Calculations on Ti4N (Cmce) with GGA-PBEsol yield a ΔEf of -0.88 eV atom⁻¹.

Calculations on TaMo2W3Al2 (C2) (-1.5% biaxial strain in the (001) plane) with rev-vdW-DF2 yield a density of electronic states g(E) within roughly 0.2 eV on either side of the Fermi level of 0.299 states/eV per atom.

With GW (G0W0 from r2SCAN), we obtain for NiTa2Cl12 (P-1) (-3.6% uniaxial strain along [100], other dimensions held) a calculated energy band gap of 4.04 eV.

With r²SCAN, we obtain for Ag4Ge2S4TeSe (Cm) (-1% biaxial strain in the (001) plane) (remark: doubtful) a harmonic mean of the directional hole effective masses of 0.776 m_0.

Calculations on WMo2Si2C5 (R3m) with r²SCAN yield an atomic volume of 11.8 Å^3/atom.

Calculations on Co7Cu (Imm2) with PBEsol+DMFT yield a calculated energy band gap of 0.00 eV.

Calculations on LiNi5 (R32) with r²SCAN yield a ΔEf of 0.04 eV atom⁻¹.

With r²SCAN, we obtain for X2-Y2SiO5 (C2/c) (+2% biaxial strain in the (001) plane) a calculated energy band gap of 5.30 eV. Experiment gives unstrained Y2SiO5 (C2/c) an optical gap of 6.69 eV (8 K).

Calculations on stannite Ag2ZnSiSe4 (I-42m) with HSE06 yield an atomic volume of 24.4 Å^3/atom.

With HSE06, we obtain for Co5Cu2 (Immm) a density of electronic states g(E) within roughly 0.2 eV on either side of the Fermi level of 0.263 states/eV per atom, a spin polarization P close to the Fermi level of -27.66 % and a maximum atom-resolved spin moment of 2.108 Bohr magnetons.

Calculations on Cu2TeSe6 (P-31m) with GGA-PBEsol yield a shear modulus (VRH average) of 26.27 GPa, a modulus of elasticity (Hill average) of 70.99 GPa, a C11 of 115.9 GPa, a C12 of 55.77 GPa, a C13 of 66.38 GPa and a C33 of 107.1 GPa.

With LDA, we obtain for GeSi13 (Cm) (at 1 GPa) a harmonic mean of the directional hole effective masses of 0.218 m_0.